Computed values

Within rSCAN, ordered In0.5Al0.5P0.5As0.5 [Pmm2] is found to have an atomic volume of 24.1 Å^3/atom. As measured, Ga0.5Al1.5O3 (alloy, R-3c) has a band gap of 7.88 eV (film, XPS energy-loss onset). ordered Ga0.5Al1.5O3 [R3] was studied in HSE06@PBE, where its calculated band gap equals 6.66 eV. In4Al2P3As3 [P3m1] was studied in GGA-PBE, where its C13 equals 30.13 GPa, its C33 equals 124.7 GPa, its C44 equals 25.99 GPa, its νH equals 0.275, its Vickers hardness HV from an empirical formula equals 4.755 GPa and its polycrystalline longitudinal sound velocity equals 4.785 km s⁻¹. Within GGA-PBE, ordered Al2Mg0.5Zn0.5O4 [F-43m] is found to have an atomic volume of 9.7 Å^3/atom. ordered InP0.6As0.4 [I-4m2] was studied in GFN1-xTB (tight binding), where its softest optical mode frequency at q = 0 (negative if unstable) equals 30.36 cm-1. TiVO4 [Imm2] was studied in GGA-PBE, where its magnetization M equals 0.17 μB/atom. Within PBE+D3(BJ), Mo3NbS4Se4 [P3m1] is found to have an atomic volume of 18.7 Å^3/atom. Within GGA-PBE, WC-type TaAs (+1.5% biaxial strain parallel to (0001)) is found to have a softest optical mode frequency at q = 0 (negative if unstable) of 233.9 cm-1. Hf2ZrGeO8 [C2/m] was studied in SevenNet-0 (machine-learned potential) (remark: doubtful: it relaxed to a cell whose proportions differ from the given one's by over 8%), where its E_form equals -2.84 eV/atom. Within GGA-PBE, Fe2CoPd2Ni3 [Pmm2] is found to have a DOS within ~0.2 eV of EF of 0.730 states/eV per atom, a degree of spin polarisation around EF of -60.01 % and a largest local magnetic moment (spin contribution) of 3.050 Bohr magnetons. Within HSE, ordered Cd0.8Zn0.2Se [I-4m2] is found to have a calculated direct gap Eg,dir of 1.616 eV. Within PBE+D3(BJ), ordered SnS1.5Te0.5 [P3m1] is found to have an atomic volume of 23.6 Å^3/atom. Within GGA-PBE, Pb4P [I4/mmm] is found to have a calculated band gap of 0.00 eV. ordered In0.5Ga0.5P0.5As0.5 [Cm] (-3% biaxial strain parallel to (001)) was studied in GGA-PBE (remark: doubtful: the gap is so narrow that the bands may be inverted), where its hole conductivity effective mass (directional harmonic mean) equals 0.065 m_e. NaPS3 [C2/m] was studied in rev-vdW-DF2 (remark: doubtful: it includes the strain energy of another functional's geometry), where its E_form equals -0.66 eV/atom. GeC [P3m1] was studied in GGA-PBEsol, where its E_form equals 0.36 eV/atom.